Superconducting temperature, by material and method

L12 Mg3In (Pm-3m): lab: 2.2 K (AuCu3 type) | calculated: r2SCAN 0.13 K; isotropic Eliashberg theory in PBEsol 0.1 K; r2SCAN, by Allen and Dynes formula 0.16 K
ZrOs (Pm-3m): lab: 1.5 K | calculated: PBEsol+SOC 0 K; r2SCAN 0 K
HfCuGe2 (P4/nmm): lab: 0.6 K | calculated: r2SCAN, by McMillan's formula 0.7 K; PBEsol+SOC, by McMillan's formula 0.48 K; r2SCAN 0.62 K
fluorite-type CoSi2 (Fm-3m): lab: 1.22 K; 1.4 K (zero magnetic field); 1.27 K | calculated: isotropic Eliashberg theory in PBEsol 0.3 K; r2SCAN 0.4 K; isotropic Eliashberg theory in r2SCAN 0.4 K